Crystal	Symmetry	System	Functional	Remark	Result	measured
rhombohedral GaFe3O6	R3, rhombohedral	-	GGA-PBEsol	-	computed Eg 0.00 eV	-
WZ AlAs(10-10) slab	-	slab thickness = 6.9 Å	r²SCAN+D4	-	E_vac − E_VBM 5.66 eV	AlAs (F-43m): ionisation energy 6 eV
orthorhombic Ru4IrCu3Al6	Amm2, orthorhombic	substitutional Sn on the Al site (Sn_Al) (site 2 of 6), 16.7% Sn doping	r²SCAN	-	cell length a 2.987 Å; unit-cell edge length b 4.137 Å; c-axis lattice parameter 31.61 Å; average of the 8 shortest interatomic distances from the doping site 2.759 Å; change in average atomic volume 6.295 %	-
orthorhombic GaAl2P3(010) slab	Imm2, orthorhombic	slab thickness = 17.5 Å	GGA-PBE	-	computed Eg 1.20 eV	-
CdZnSSe	R3m	(11-20) surface, 4.1 Å film	GGA-PBEsol	-	computed Eg^dir 2.235 eV	Cd0.5Zn0.5S0.5Se0.5 (wurtzite, P63mc): band gap 2.43 eV (film, 300 K, optical transmission)
rhombohedral ordered MgSn0.5Si0.5O3	R3, rhombohedral	neutral antisite Mg on the Sn sublattice (Mg_Sn), cell size N_atoms = 40	rSCAN	-	net μ_spin per cell 2 μ_B; highest spin magnetic moment among all atomic sites 0.221 μ_B	-
tetragonal NiCuAl2(110) slab	P4/mmm, tetragonal	slab thickness = 8.3 Å	GGA-PBEsol	-	DOS within ~0.2 eV of EF 0.375 states/eV per atom	-
orthorhombic Cs2Se3(100) slab	Cmc2_1, orthorhombic	slab thickness = 8.1 Å	GGA-PBE	-	electron affinity (EA) 3.26 eV	-
tetragonal ZrTaC2	P4/mmm, tetragonal	-	PET-OMAD-S (machine-learned potential)	-	formation energy per atom -0.85 eV atom⁻¹	-
orthorhombic ordered GaP0.4As0.6(100) slab	Imm2, orthorhombic	slab thickness = 5.9 Å	GGA-PBE	-	electron affinity (EA) 4.79 eV	-
trigonal Cu2Al3	P-3m1, trigonal	-	GGA-PBEsol	-	DOS within ~0.4 eV of EF 0.266 states/eV per atom	-
rhombohedral ordered Zn0.25Cd0.75Te0.25Se0.75	R3m, rhombohedral	-	DFT-LDA	-	volume per atom 27.0 Å³ per atom	-
cubic MgAl(001) slab	Fd-3m, cubic	slab thickness = 10.6 Å	GGA-PBEsol	doubtful	DOS within ~0.2 eV of EF 0.478 states/eV per atom	-
Ta2NbN3	P-62c	neutral O interstitial, 36-atom cell, from the pure elements	GGA-PBEsol	-	energy of formation -2.09 eV	-
monoclinic ordered YSc2In0.5Ga0.5N4	Pm, monoclinic	-	GGA-PBEsol	doubtful	effective mass of electrons 0.35 mₑ	-
Sr2ZrTiO6	Fm-3m	-	PBE+U	doubtful: it includes the strain energy of another functional's geometry	excess enthalpy over a mechanical mixture of Pm-3m SrTiO3 and Pm-3m SrZrO3 -0.685 meV atom⁻¹	-